Calculated properties

We ran AM05 on GaAlO2 (R-3m) (-1.2% uniaxial strain along [1-100]) and found that its calculated band gap E_g is 0.00 eV.
When Mg2InHf3Ir6 (Immm) is calculated with PET-OMat-S (machine-learned potential), the polycrystalline transverse sound velocity is 2.297 km/s and the θ_D from the mean sound velocity is 299.6 K.
When HfRhPdCu (#47) is calculated with PET-OMAD-S (machine-learned potential) (remark: without LO-TO splitting), the maximum zone-center phonon frequency (no LO-TO splitting) is 207 cm-1.
When FePTe (P21/c) is calculated with MACE-MPA-0 (machine-learned potential) (remark: without LO-TO splitting), the maximum zone-center phonon frequency (no LO-TO splitting) is 312 cm-1.
We ran HSE06 on ordered Cd0.2Zn0.8O (#160) (+1% biaxial strain in the (0001) plane) (remark: without LO-TO splitting) and found that its maximum zone-center phonon frequency (no LO-TO splitting) is 584 cm-1.
When SrMg2SnSi (#107) is calculated with PBEsol, the elastic tensor component C44 is 21.12 GPa, the direction-averaged Drude plasma frequency is 3.182 eV, the free-carrier plasma energy in the ab plane is 3.186 eV, the Drude plasma energy ħω_p along the c axis is 3.175 eV, the ρ_0λ averaged over transport directions is 27.12 10⁻¹⁶ Ω m² and the basal-plane resistivity scaling figure of merit (ρ_0λ) is 27.90 10⁻¹⁶ Ω m².
We ran PET-MAD-S 1.6 (machine-learned potential) on Ca4Cu3AuGa2 (#8) and found that its lowest q = 0 optical phonon frequency ν_opt (minus sign if imaginary) is 61.12 cm-1.
When CdSe (Fm-3m) (-1% biaxial strain in the (001) plane) is calculated with optB86b-vdW, the lowest q = 0 optical phonon frequency ν_opt (minus sign if imaginary) is 82.52 cm-1.
When HfAuCoZn (#216) is calculated with PET-OMat-S (machine-learned potential) (remark: not the ground state), the formation enthalpy is -0.28 eV atom⁻¹.
When CaIrGa3 (#107) (on the lattice of CaIrSn3) is calculated with r²SCAN (remark: doubtful: a control may not isolate what it is meant to, or may not be quite as described), the ρλ along the c-axis is 17.84 10⁻¹⁶ Ω m².
We ran HISS on K2ZnSnSeTe3 (#8) and found that its calculated E_g^dir is 1.131 eV.
We ran SG4 on NbPt2 (#227) and found that its Poisson's ratio (Hill) is 0.288, its longitudinal wave velocity of the polycrystalline aggregate is 5.222 km/s, its polycrystalline transverse sound velocity is 2.849 km/s and its θ_D from the mean sound velocity is 373.9 K.
We ran SevenNet-l3i5 (machine-learned potential) on CsRbSn2O3 (#166) (at 6 GPa) and found that its cell volume per atom is 21.7 Å³/atom.
We ran PBEsol on R-Nb2O5 (#12) (+1% uniaxial strain along [010]) and found that its cell volume per atom is 14.0 Å³/atom. When unstrained Nb2O5 (C2/m) is measured, the volume is 14.64 Å³/atom (diffraction).
We ran r²SCAN on Ga4PAsSb2 (#25) (+1.5% uniaxial strain along [010]) and found that its energy relative to the unstrained structure is 1.827 meV atom⁻¹ and its σ (uniaxial, tension positive) is 1.552 GPa.
When TaNb2RuN4 (#156) is calculated with PET-MAD-S 1.6 (machine-learned potential), the lowest q = 0 optical phonon frequency ν_opt (minus sign if imaginary) is -157.9 cm-1.
We ran HSE06 on PtGe2 (Pnnm) (+2% biaxial strain in the (001) plane, other dimensions held) and found that its density of states within about 0.2 eV of the Fermi energy is 0.281 states/eV per atom, its energy relative to the unstrained structure is 15.66 meV atom⁻¹ and its mean in-plane stress σ_∥ (positive = tensile) is 6.790 GPa.
We ran HSE06 on KMg2BO3Cl2 (#155) and found that its calculated density is 1.855 g cm⁻³, its average distance from each atom to its closest neighbor is 1.923 Å, its lattice parameter a is 4.939 Å, its c is 27.64 Å and its average nearest-neighbor distance around Mg (CN = 3) is 1.949 Å.
When Ga4AlSb3As2 (#44) is calculated with MACE-MPA-0 (machine-learned potential), the θ_D from the mean sound velocity is 254.1 K.
We ran PBEsol on Cs2AuI (#63) and found that its cell volume per atom is 46.8 Å³/atom.
When CoCuAg8 (#65) (on the lattice of CoCuPt8) is calculated with r²SCAN+rVV10 (remark: doubtful), the density of states within about 0.2 eV of the Fermi energy is 0.251 states/eV per atom.
We ran r²SCAN on NiAg3 (#123) and found that its formation enthalpy is 0.18 eV atom⁻¹.
When Ti6GaSn2 (#189) is calculated with HSE06, the calculated band gap E_g is 0.00 eV.
When LuSc3S4F4 (I4mm) (+2.25% biaxial strain in the (110) plane, other dimensions held) is calculated with PBEsol, the lowest q = 0 optical phonon frequency ν_opt (minus sign if imaginary) is 54.55 cm-1.